{"formula": "HfMo₂C₂", "sg": "#166", "xc": "DFT-PBEsol", "volume [Å^3/atom]": 12.1}
{"formula": "LaLuSc₂Se₆", "sg": "#156", "case": "-1.5% uniaxial deformation along [1-100]", "xc": "DFT-PBEsol", "volume [Å^3/atom]": 24.7}
{"formula": "ZrFePt₄", "sg": "#216", "xc": "EAM (force field)", "volume [Å^3/atom]": 15.8}
{"formula": "polydymite (Ni₃S₄)", "case": "under an applied pressure of 8 GPa", "experiment": "Ni3S4 (Fd-3m) at ambient pressure: volume = 15.10 Å³/atom (diffraction)", "xc": "MACE-MPA-0 (machine-learned potential)", "volume [Å^3/atom]": 14.3}